{"formula": "AgCuF6", "sg": "R-3", "case": "(10-10) surface, 6.1 Å film", "xc": "HISS", "magnetic moment [μ_B/atom]": 0.12}
{"formula": "Au2NiSc3", "sg": "P4/mmm, No. 123", "case": "Pt_{Ni}, 1 in 4", "xc": "optPBE-vdW", "DOS near E_F (about ±0.4 eV) [states/eV per atom]": 0.830}
{"formula": "CuScSSe", "sg": "C2/m, No. 12", "case": "(100)-oriented surface, 12.4 Å film", "xc": "HISS", "remark": "doubtful: it includes the strain energy of another functional's geometry", "E_surf [J m⁻²]": 0.35}
{"formula": "Pt5PdYb2", "sg": "I4/mmm, No. 139", "xc": "PET-OMat-S (machine-learned potential)", "aggregate shear-wave velocity V_S [km/s]": 1.994, "Debye temperature (elastic) [K]": 258.4}
{"formula": "dimolybdenum carbide (Mo2C)", "sg": "P-31m, No. 162", "case": "Au_{Mo}, 5.56% Au", "xc": "DFT (r2SCAN)", "DOS near E_F (about ±0.4 eV) [states/eV per atom]": 0.571}
{"formula": "rhombohedral KNbO3", "sg": "R3m", "case": "Zr substituting for K, 1 in 7", "xc": "DFT (r2SCAN)", "remark": "doubtful: the result may have an error that comes from the set-up or the analysis", "average bond length at the dopant site (12 nearest neighbors) [Å]": 2.694}
{"formula": "Si4C3Ge", "sg": "Pmn21", "case": "neutral Ge vacancy, 32-atom cell", "xc": "DFT (r2SCAN)", "DOS near E_F (about ±0.4 eV) [states/eV per atom]": 0.106}
{"formula": "Li4Cd4TiAg", "sg": "P4/m", "xc": "DFT (LDA)", "remark": "doubtful: it includes the strain energy of another functional's geometry", "mixing energy relative to Li2Cd2Ag and Li2Cd2Ti in the P4/m structure [meV atom⁻¹]": 50.94}
{"formula": "GeSi4O10", "sg": "Cm, No. 8", "case": "F_{O} (site 3 of 7), 1 in 20", "xc": "DFT-PBEsol", "computed maximum bandgap in the neighbourhood of the Fermi energy [eV]": 3.249, "computed E_gap (HOMO-LUMO) [eV]": 0.114}
{"formula": "Hf2Sn2S3Se5", "sg": "P3m1", "case": "neutral Hf interstitial, 36-atom cell, from the pure elements", "xc": "rev-vdW-DF2", "ΔE_f [eV]": -2.40}
{"formula": "L12 SnNi3", "case": "Pb_{Sn}, 1 in 8", "xc": "DFT-PBEsol", "substitution energy [eV]": 1.37}
{"formula": "Tl2ZnSnSe4", "sg": "I-42m", "case": "(100) surface, 12.0 Å film", "xc": "BEEF-vdW", "remark": "doubtful: it includes the strain energy of another functional's geometry", "E_surf [J m⁻²]": 0.22}
{"formula": "Sr2RaS3", "sg": "P-3m1, No. 164", "case": "V_{Ra}^0, 24-atom cell", "xc": "MGGAC", "remark": "doubtful: the moment doesn't fit the electron count, so bands are partly filled on this k-mesh", "computed maximum bandgap in the neighbourhood of the Fermi energy [eV]": 3.285, "computed E_gap (HOMO-LUMO) [eV]": 0.000}
{"formula": "GaRh2CaSi", "sg": "I4mm, No. 107", "xc": "DFT (r2SCAN)", "unit cell dimension a [Å]": 4.150, "unit-cell parameter c [Å]": 10.08, "mass density [g/cm³]": 6.574, "⟨d_NN⟩ [Å]": 2.538, "separation of the closest pair of atoms [Å]": 2.342}
{"formula": "GaCoFe2C", "sg": "P2/m, No. 10", "case": "S_{C}, 1 in 6", "xc": "hybrid DFT (HSE06)", "DOS near E_F (about ±0.4 eV) [states/eV per atom]": 0.250, "spin polarisation in the vicinity of the Fermi level [%]": -6.21, "total magnetic moment per cell [Bohr magnetons]": 41.34, "max. atomic spin moment m_s [Bohr magnetons]": 2.845}
{"formula": "TiLa2MgO6", "sg": "P21/c, No. 14", "case": "Y_{La}, 1 in 8", "xc": "DFT (r2SCAN)", "computed maximum bandgap in the neighbourhood of the Fermi energy [eV]": 3.712, "computed E_gap (HOMO-LUMO) [eV]": 3.712}
{"formula": "InAuNi2", "sg": "P6mm, No. 183", "case": "(10-10)-oriented surface, 10.2 Å film", "xc": "HSEsol", "computed band gap [eV]": 0.00}
{"formula": "Al2CuMo", "sg": "P4/mmm, No. 123", "case": "Mo_{Cu}^0, 32-atom cell, from the pure elements", "xc": "DFT (r2SCAN)", "ΔE_f [eV]": 1.54}
{"formula": "CaMgC3", "sg": "Pmn21", "xc": "GLLB-SC", "effective mass of electrons [m0]": 0.61}
{"formula": "ZnLiNaTe2", "sg": "P3m1, No. 156", "xc": "r²SCAN+SOC", "effective mass of electrons [m0]": 0.14}
{"formula": "Sr5AgZn4", "sg": "P4/mmm", "case": "(110) surface, 8.1 Å film", "xc": "DFT (r2SCAN)", "⟨d_NN⟩ [Å]": 3.273, "extent of the slab's atomic coordinates along the surface normal [Å]": 5.510, "separation of the closest pair of atoms [Å]": 3.172}
{"formula": "InCuAgMg", "sg": "F-43m, No. 216", "xc": "TM", "DOS near E_F (about ±0.4 eV) [states/eV per atom]": 0.234}
{"formula": "W2TaTi", "sg": "F-43m, No. 216", "case": "V_{W}^0 (next to 4 Ti and 4 W), 32-atom cell, from the pure elements", "xc": "hybrid DFT (HSE06)", "remark": "doubtful: it includes the strain energy of another functional's geometry", "ΔE_f [eV]": 3.93}
{"formula": "arsenic triselenide (As2Se3)", "sg": "C2/m, No. 12", "case": "Ti_{As} (6-fold site), 4.17% Ti", "xc": "r²SCAN+rVV10", "unit cell dimension a [Å]": 13.62, "lattice parameter b [Å]": 3.763, "unit-cell parameter c [Å]": 9.457, "average bond length at the dopant site (6 nearest neighbors) [Å]": 2.586, "relative variation of the volume per atom [%]": 0.096}
{"formula": "CoAl4NiPt4", "sg": "Amm2, No. 38", "xc": "EAM (force field)", "remark": "doubtful: it relaxed to a cell whose proportions differ from the given one's by over 8%", "compression modulus [GPa]": 186}
{"formula": "Sn7In2", "sg": "P-31m, No. 162", "case": "(10-10)-oriented surface, 4.9 Å film", "xc": "DFT (LDA)", "remark": "doubtful: the cells may differ in a second way, such as a distortion that only some of them made, so their differences needn't come from the stated change", "DOS near E_F (about ±0.2 eV) [states/eV per atom]": 0.581}
{"formula": "1T-NiLi2O2", "xc": "hybrid DFT (HSE06)", "unit cell dimension a [Å]": 3.087, "unit-cell parameter c [Å]": 5.024, "mass density [g/cm³]": 4.188, "⟨d_NN⟩ [Å]": 1.938, "separation of the closest pair of atoms [Å]": 1.889, "measured": "a = 3.095, c = 5.07 Å (powder neutron diffraction)"}
{"formula": "Sn7Co2La3", "sg": "P2/m, No. 10", "xc": "DFT-PBEsol", "DOS near E_F (about ±0.4 eV) [states/eV per atom]": 0.638}
{"formula": "Rh2AsBi", "sg": "P21/c", "case": "(100) surface, 7.6 Å film", "xc": "WC", "remark": "doubtful: it includes the strain energy of another functional's geometry", "E_surf [J m⁻²]": 0.75}
{"formula": "Sb2STe2", "sg": "R-3m, No. 166", "xc": "HISS", "computed band gap [eV]": 0.57}
{"formula": "PtPd3Te2Se6", "sg": "P1", "xc": "rev-vdW-DF2", "ΔH_f [eV/atom]": -0.31}
{"formula": "Cu7Ag", "sg": "Cmmm, No. 65", "case": "V_{Ag}^0, 32-atom cell, Cu-rich", "xc": "DFT (r2SCAN)", "ΔE_f [eV]": 1.45}